Simulation summary

SnGeTe2 in Cm was studied in hybrid DFT (HSE06), where its calculated minimum direct band gap equals 0.462 eV. Within DFT-PBE, β-gallia is found to have a calculated minimum direct band gap of 2.314 eV. Experimentally, it has a smallest direct gap of 4.9 eV (β, ARPES). the rhombohedral Hg4CdSeTe4(11-20) surface in R3m (9.1-Å-thick slab) was studied in r2SCAN0, where its calculated minimum direct band gap equals 2.173 eV. the trigonal K2Sb2HfS6(10-10) surface in P-3 (5.9-Å-thick slab) was studied in DFT-PBEsol, where its calculated minimum direct band gap equals 0.973 eV. trigonal InGaP2 (indium gallium phosphide) in P3m1 was studied in HSE06@PBE, where its calculated minimum direct band gap equals 1.183 eV. Experimentally, Ga0.5In0.5P (alloy, F-43m) has a band gap of 1.9 eV (298 K, direct, random alloy (disordered Ga/In)). monoclinic Sb4Se3Te3 in Pm was studied in hybrid DFT (HSE06), where its calculated minimum direct band gap equals 0.866 eV. A two-dimensional crystal of monoclinic Mo2S3Te in Cm (1 monolayer) was studied in GLLB-SC, where its calculated minimum direct band gap equals 2.055 eV. The (11-20) surface of In2AlNP2 in P3m1 (7.7 Å film) was studied in HSEsol, where its calculated minimum direct band gap equals 1.617 eV. A sheet of InSbSe3 in R3m (1 layer) was studied in MS2, where its calculated minimum direct band gap equals 1.376 eV. In the lab, bulk InSbSe3 (Pnma) shows a band gap of 0.92 eV (optical measurement). Within RPBE, a (100) slab of orthorhombic CdHgZnTe3 (cadmium mercury zinc telluride) in Imm2 (4.5-Å-thick slab) is found to have a calculated minimum direct band gap of 2.066 eV. tetragonal BeCdSn2P4 (beryllium cadmium tin phosphide) in I-4 was studied in r2SCAN+rVV10, where its calculated minimum direct band gap equals 1.188 eV. A (11-20) slab of rhombohedral ScZnAlO4 (scandium zinc aluminum oxide) in R3m (4.9-Å-thick slab) was studied in HSEsol, where its calculated minimum direct band gap equals 4.074 eV.